Calculated properties

We ran PBE0@PBE on SiCO4 (P2_1) (+2.4% biaxial strain in the (010) plane) and found that its calculated min. direct gap is 9.229 eV.
We ran RPBE on CsBiF6 (R-3) and found that its calculated min. direct gap is 2.235 eV.
We ran GLLB-SC on HfZrTi2O8 (Cm) (+1.12% shear strain between [010] and [100]) and found that its calculated min. direct gap is 5.242 eV.
When ordered Ge1.5Si1.5N4 (R3) (-3.6% uniaxial strain along [0001]) is calculated with PBEsol, the calculated min. direct gap is 3.053 eV.
When a 2D sheet of MoSeTe is calculated with r²SCAN, the calculated min. direct gap is 1.280 eV.
When rutile SnO2 (+2% biaxial strain in the (001) plane, other dimensions held) is calculated with GW (G0W0@PBE), the calculated min. direct gap is 1.347 eV. As measured, SnO2 (P42/mnm) has a band gap of 3.6 eV (n-type).
When CaAl2Si2-type BaMg2As2 (P-3m1) is calculated with HSE06@PBE, the calculated min. direct gap is 2.037 eV.
We ran optB88-vdW on CuTaS3 (Pnma) (-2% biaxial strain in the (001) plane) and found that its calculated min. direct gap is 0.197 eV. Measurements on CuTaS3 (Pnma) find an optical gap of 1.0 eV (roughly, at an unstated temperature, by diffuse reflectance, on a powder).
We ran rev-vdW-DF2 on WCrS2Se2 (P3m1) (+3.38% shear strain between [11-20] and [0001]) (remark: doubtful: the gap is so narrow that the bands may be crossed or inverted) and found that its calculated min. direct gap is 0.496 eV.
We ran optB88-vdW on AlB2N3 (P63/mmc) and found that its calculated min. direct gap is 2.315 eV.
When AlB3As4 (P-43m) (-4.5% biaxial strain in the (001) plane) is calculated with HSE06, the calculated min. direct gap is 1.133 eV.
When Hf2ZrSiO8 (Cm) (on the lattice of Hf2ZrTiO8) is calculated with HSE06, the calculated min. direct gap is 4.749 eV.
When high-temperature clinoenstatite (MgSiO3) (C2/c) (-1% biaxial strain in the (010) plane) is calculated with HSE06@PBE, the calculated min. direct gap is 6.601 eV. In the lab, unstrained MgSiO3 (enstatite, Pbca) shows a band gap of 8.8 eV (300 K, normal-incidence specular reflectance).
When InGa2Al2Sb5 (R3m) (+3.6% shear strain between [11-20] and [1-100]) is calculated with PBEsol (remark: doubtful: the gap is so narrow that the bands may be crossed or inverted), the calculated min. direct gap is 0.074 eV.
When SnGe2N4 (R3m) (+2.4% shear strain between [1-100] and [11-20]) is calculated with PBEsol, the calculated min. direct gap is 0.959 eV.
We ran PBEsol on Ag2TaNbO6 (R3) (+2% biaxial strain in the (0001) plane) and found that its calculated min. direct gap is 1.918 eV.
When Y2TiSiO7 (Cm) is calculated with PBEsol, the calculated min. direct gap is 4.412 eV.
When a sheet of ZrS2 (+4% uniaxial strain along a shortest lattice vector) is calculated with PBEsol, the calculated min. direct gap is 1.387 eV.
When ceria (CeO2) (Fm-3m) (+1% biaxial strain in the (001) plane, other dimensions held) is calculated with RPBE, the calculated min. direct gap is 2.102 eV. As measured, unstrained CeO2 (fluorite, Fm-3m) has a smallest direct gap of 3.37 eV (powder, diffuse reflectance).
We ran PBE0@PBE on MgS (P6_3mc) and found that its calculated min. direct gap is 5.223 eV.
We ran PBEsol on Si (I-43m) (at 2 GPa) and found that its calculated min. direct gap is 1.374 eV. When Si (phase not stated) at ambient pressure is measured, the smallest direct gap is 3.4 eV (4.2 K, at the Γ point).
When Mg2ZnO3 (C2/m) (-3% biaxial strain in the (001) plane, other dimensions held) is calculated with PBE0@PBE, the calculated min. direct gap is 6.134 eV.
When LiRuN (P6_3mc) is calculated with PBE, the calculated min. direct gap is 0.983 eV.
When YAlSe3 (P63/mmc) is calculated with PBE, the calculated min. direct gap is 0.146 eV.
We ran HSE06@PBE on Zn3CdS2SeTe (Cm) (+1.5% biaxial strain in the (001) plane) and found that its calculated min. direct gap is 1.268 eV.
We ran PBEsol on gamma-CuI (F-43m) (-1.5% biaxial strain in the (111) plane) and found that its calculated min. direct gap is 1.215 eV. Measurements on unstrained CuI (γ, F-43m) find a band gap of 3.1 eV (direct).
When TiSi2O6 (C2) (-1% biaxial strain in the (001) plane) is calculated with HSE06, the calculated min. direct gap is 6.059 eV.
When ordered Ta1.5Nb0.5O5 (Pm) is calculated with PBE0@PBE, the calculated min. direct gap is 5.024 eV.
When K2As4S7 (C2/c) (on the lattice of K2Sb4S7) is calculated with HSE06@PBE, the calculated min. direct gap is 2.557 eV.
We ran AM05 on KNaSeO4 (P-3m1) and found that its calculated min. direct gap is 3.109 eV.
We ran LAK on NaInO2 (R-3m) (-1% uniaxial strain along [11-20]) and found that its calculated min. direct gap is 2.959 eV. Experiment gives unstrained NaInO2 (R-3m) a band gap of 3.9 eV (powder).
When Ta2NbAsO10 (Pm) (at 5 GPa) is calculated with PBE, the calculated min. direct gap is 0.756 eV.